Calculated properties

Formula; Space group; Case; expt.; Functional; Remark; Result
Au2In3Ni2Sn; No. 25; -; -; PET-OMat-S (machine-learned potential); -; formation energy -0.15 eV/atom
BiLiO2; No. 194; -; BiLiO2 (Ibam): volume 14.51 Å³/atom (diffraction); HSE; -; volume 16.8 Å³/atom
GaHgVZn; No. 47; -; -; HISS; -; calculated band gap 0.00 eV
B2 WMo; Pm-3m; +2% biaxial strain in the (001) plane; -; EAM (force field); -; lowest optical phonon at the zone centre (negative if imaginary) 180.4 cm⁻¹
ordered Cs1.5Rb0.5Se; No. 115; lattice parameters set to Cs3RbS2 values; -; B3PW91; -; calculated band gap 3.20 eV
Ag2YGaGeO6; C2; -; -; MACE-MPA-0 (machine-learned potential); -; formation energy -1.77 eV/atom
AuInSe2; No. 122; -; -; TM; -; formation energy -0.17 eV/atom
C6Si5Sn; No. 146; -; -; r²SCAN+rVV10; -; calculated band gap 2.70 eV
Ni6SiTi; No. 123; -; -; HSE; -; calculated band gap 0.00 eV
AsCsMg4N2; No. 123; -; -; r²SCAN; -; median energy of the optical transitions 4.892 eV
Cr4GaMg; No. 129; lattice parameters set to Cr4AlGa values; -; r²SCAN; doubtful: the cells may be in different spin or electronic states, so their differences needn't come from the stated change; bulk modulus 190 GPa
ordered Mg0.25Cd0.75Te; No. 221; -; -; HSE; -; volume 27.6 Å³/atom
AsFe2I; No. 160; -; -; MACE-MPA-0 (machine-learned potential); -; "elastic constant C44 6.29 GPa; Poisson's ratio (Hill average) 0.369; longitudinal speed of sound in a polycrystal 3.013 km/s; transverse speed of sound in a polycrystal 1.373 km/s; elastic Debye temperature 161.2 K"
ordered GaSe0.75S0.25; No. 8; -; -; r²SCAN+D3(BJ); doubtful; mean electron effective mass 0.39 m_e
TaPt4S6Se4; P3m1; -; -; LDA; -; density of states within about 0.4 eV of the Fermi level 0.240 states/eV per atom
Ga4Zr3; No. 71; -; -; r²SCAN; -; "lattice constant a 3.823 Å; lattice constant b 3.910 Å; lattice constant c 17.46 Å; density 7.028 g/cm³; mean distance to the nearest neighbour 2.589 Å"